DFT results

In experiments on bulk Fe3Si (Fm-3m), the band gap is 0 eV (metallic, no gap). Fe3Si(110) surface in Fm-3m (d_slab = 7.9 Å) was studied in r2SCAN, where its theoretical band-gap energy equals 0.00 eV.
Within WC, Ti3Ge2Si4 in C222 is found to have a theoretical band-gap energy of 0.00 eV.
Experiment gives bulk BeTe (zincblende, F-43m) a band gap of 2.7 eV. The (110) surface of BeTe in F-43m (9.9 Å film) was studied in HSE06@PBE, where its theoretical band-gap energy equals 2.21 eV.
Within LDA, TiWCN(11-20) surface in P3m1 (d_slab = 8.6 Å) is found to have a theoretical band-gap energy of 0.00 eV.
Experimentally, bulk LiGaS2 (Pna21) has a band gap of 3.93 eV (300 K, optical absorption). Within HSE06@PBE, LiGaS2(11-20) surface in R3m (d_slab = 3.6 Å) is found to have a theoretical band-gap energy of 4.29 eV.
PdPtTe4O10 in P-1 was studied in rVV10, where its theoretical band-gap energy equals 0.50 eV.
A sheet of BiSbTe3 in P2/m (1 layer) was studied in PBE+D3(BJ), where its theoretical band-gap energy equals 0.85 eV.
Measurements on C (Fd-3m) find a band gap of 5.5 eV (diamond, 300 K). Within HSE06@PBE, diamond (C) is found to have a theoretical band-gap energy of 5.23 eV.
In the lab, bulk BaS (rock salt, Fm-3m) shows a band gap of 3.78 eV (indirect). rock-salt BaS(110) surface (d_slab = 9.1 Å) was studied in PBE0@PBE, where its theoretical band-gap energy equals 3.85 eV.
Hf3CN2(100) surface in C2/m (d_slab = 14.6 Å) was studied in PBE, where its theoretical band-gap energy equals 0.00 eV.
AlTaO4 in Pbcn was studied in AM05, where its theoretical band-gap energy equals 3.21 eV.
Within HSE06@PBE, a 2D sheet of ordered GaSe0.5S0.5 in R3m (2-layer) is found to have a theoretical band-gap energy of 2.45 eV.
When GaSb (F-43m) is measured, the band gap is 0.72 eV (zinc blende, 300 K, optical absorption). zinc-blende GaSb in F-43m was studied in r2SCAN, where its theoretical band-gap energy equals 0.39 eV.
Within PBEsol, In2TaSbO8 in Cm is found to have a theoretical band-gap energy of 1.44 eV.
YSc2AlN4 in Cm was studied in HSE06, where its theoretical band-gap energy equals 1.39 eV.
Ba2CaPbZr4O12 in I4/mmm was studied in LDA, where its theoretical band-gap energy equals 3.35 eV.
CoPd2Ni(110) surface in Pmm2 (d_slab = 10.6 Å) was studied in RPBE, where its theoretical band-gap energy equals 0.00 eV.
Experimentally, bulk ZnSe (F-43m) has a band gap of 2.58 eV (298 K, direct). sphalerite ZnSe(110) surface (d_slab = 18.3 Å) was studied in HSE06@PBE, where its theoretical band-gap energy equals 2.44 eV.
A sheet of W2S3Se in Pmn21 (1 layer) was studied in HSE03, where its theoretical band-gap energy equals 2.24 eV.
In experiments on bulk AuGa (Pnma), the band gap is 0 eV (a metal, no gap). The (010) surface of AuGa in Pnma (7.5 Å film) was studied in RPBE, where its theoretical band-gap energy equals 0.00 eV.
Within LDA, a (100) slab of RhGe (approximately 9 Å thick, with Sb on the outermost Ge sites) is found to have a theoretical band-gap energy of 0.00 eV.
SrAs2O6 in P-31m was studied in PBE, where its theoretical band-gap energy equals 3.24 eV.
In experiments on GaP0.5As0.5 (alloy, F-43m), the band gap is 2.05 eV. ordered GaP0.5As0.5 in Pmc21 was studied in B3LYP, where its theoretical band-gap energy equals 2.21 eV.
When AlSb (F-43m) is measured, the band gap is 1.6 eV (zincblende, 0 K). AlSb in F-43m was studied in GW (G0W0 from PBE), where its theoretical band-gap energy equals 1.64 eV.
When bulk TlI (Cmcm) is measured, the band gap is 2.8 eV. A 2D sheet of orthorhombic TlI (2-layer) was studied in rev-vdW-DF2, where its theoretical band-gap energy equals 2.29 eV.
Within HSE06, Sr2Ca2Bi2O(100) surface in Imm2 (d_slab = 12.0 Å) (remark: doubtful: the step to a band edge, which was taken from another method's bands, may not hold here) is found to have a theoretical band-gap energy of 0.00 eV.
Within PBE0@PBE, KAgSiO3(001) surface in C2/c (d_slab = 10.0 Å) is found to have a theoretical band-gap energy of 4.30 eV.
InAlO3 in R3c was studied in HSE06@PBE, where its theoretical band-gap energy equals 4.03 eV.
Within HSE06@PBE, Cd3STe2 in P31m is found to have a theoretical band-gap energy of 1.05 eV.
A (110) slab of InTe (approximately 11 Å thick, with Cd on the outermost In sites) was studied in PBE, where its theoretical band-gap energy equals 0.00 eV.
In experiments on bulk TiN (rock-salt (B1), Fm-3m), the band gap is 0 eV (a metal, no gap). The (001) surface of rock-salt TiN in Fm-3m (14.6 Å film) was studied in LDA, where its theoretical band-gap energy equals 0.00 eV.
Within r2SCAN+SOC, WMoGe2Si2 in Amm2 is found to have a theoretical band-gap energy of 0.00 eV.